DFT results

Q: What does optB88-vdW give for rock-salt CoO?
A: The Co spin magnetic moment m_s is 2.33 μB.
Experimentally, CoO (Fm-3m) has an ordered moment of 3.7 μB (rock salt, for Co).

Task: estimate the BLYP result for BiTeCl in P63mc (remark: it relaxed far from the starting structure).
Answer: mean atomic volume 54 Å3/atom

Q: What does r²SCAN give for EuMg2Sb2 in P-3m1?
A: The calculated VBM–CBM gap is 0.0 eV.

Task: estimate the r²SCAN+D3 result for WB4 in P63/mmc.
Answer: cell length a 2.938 Å and unit-cell edge length c 10.929 Å

Q: What does LC-ωPBE give for ZnSc2S4 thiospinel (single point on the r2SCAN geometry)?
A: The calculated VBM–CBM gap is 6.3 eV.
When it is measured, the band gap is 2.07 eV (powder, diffuse reflectance).

Q: What does PBE+D3 give for fcc Ag?
A: The modulus of elasticity in shear (isotropic) is 35.1 GPa, the isotropic Young's modulus is 95.3 GPa, the orientation-averaged Poisson's ratio is 0.358, the elastic tensor component C11 is 136 GPa, the elastic tensor component C12 is 99.3 GPa and the elastic tensor component C13 is 99.3 GPa.
Experiment gives it a shear modulus of 27 GPa (isotropic), a Young's modulus of 83 GPa (bulk reference value), a Poisson's ratio of 0.36 (polycrystalline average), a C11 of 120 GPa (fcc, single crystal, 298 K) and a C12 of 91.5 GPa (single crystal, 293 K, ultrasonic).

Task: estimate the PBE0 result for rhombohedral BiFeO3 in R3c (remark: in its own antiferromagnetic order).
Answer: total magnetic moment per atom 0.0 μ_B/atom
Measurements on BiFeO3 (perovskite) find a saturation moment per atom of 0.01 μB (in a saturating field, 5 K, weak ferromagnetism of canted antiferromagnet, epitaxial film, SQUID magnetometry).

Q: What does diffusion Monte Carlo give for orthorhombic NaBF4 (single point on the r2SCAN geometry)?
A: The energy of cohesion is 5.01 eV/atom.